Calculated properties

Q: What does GGA-PBEsol give for trigonal ZrSiC$_2$ (space group P3m1) ((0001) biaxial strain, ε = +1.6%) (remark: without LO-TO splitting)?
A: The highest zone-center phonon is 814 cm⁻¹.

Task: estimate the GGA-PBEsol result for MgZnO2 (space group R3m) (+1.6% biaxial strain in the (0001) plane, other dimensions held) (remark: without LO-TO splitting).
Answer: highest zone-center phonon 522 cm⁻¹

Task: estimate the DFT-LDA result for ScGaAlInO6 (space group R3) (-1.5% uniaxial strain along [0001]) (remark: without LO-TO splitting).
Answer: highest zone-center phonon 689 cm⁻¹

Q: What does GGA-PBE give for trigonal YbMg$_2$Bi$_2$ (space group P-3m1) ((0001) biaxial strain, ε = -2.4%) (remark: without LO-TO splitting)?
A: The highest zone-center phonon is 230 cm⁻¹.

Q: What does PET-OMat-S (machine-learned potential) give for tetragonal PtGeSeTe (space group P4/mmm) (remark: without LO-TO splitting)?
A: The highest zone-center phonon is 150 cm⁻¹.

Q: What does DFT-LDA give for V2CN (space group P4/mmm) (-2.4% biaxial strain in the (110) plane, other dimensions held) (remark: without LO-TO splitting)?
A: The highest zone-center phonon is 712 cm⁻¹.

Q: What does GGA-PBEsol give for theta-TaN (remark: without LO-TO splitting)?
A: The highest zone-center phonon is 559 cm⁻¹.

Q: What does PET-OMat-S (machine-learned potential) give for hexagonal ordered Ta$_{0.5}$Nb$_{0.5}$C (space group P-6m2) ((0001) biaxial strain, ε = +0.8%) (remark: without LO-TO splitting)?
A: The highest zone-center phonon is 655 cm⁻¹.

Task: estimate the DFT-LDA result for GeS (space group R3m) (-1% biaxial strain in the (0001) plane) (remark: without LO-TO splitting).
Answer: highest zone-center phonon 148 cm⁻¹

Task: estimate the PET-OMat-S (machine-learned potential) result for tetragonal La$_2$FeCoSi$_2$ (space group P-4m2) (remark: without LO-TO splitting).
Answer: highest zone-center phonon 374 cm⁻¹

Task: estimate the PBE+D3(BJ) result for tetragonal LiInO$_2$ (space group P4/nmm) ((001) biaxial strain, ε = +0.75%) (remark: without LO-TO splitting).
Answer: highest zone-center phonon 698 cm⁻¹

Q: What does GGA-PBE give for tetragonal MgTiO$_3$ (space group I4/mcm) (remark: without LO-TO splitting)?
A: The highest zone-center phonon is 860 cm⁻¹.
Experiment gives MgTiO3 (R-3) a highest zone-centre phonon of 714 cm⁻¹ (powder, 293 K, Raman spectroscopy).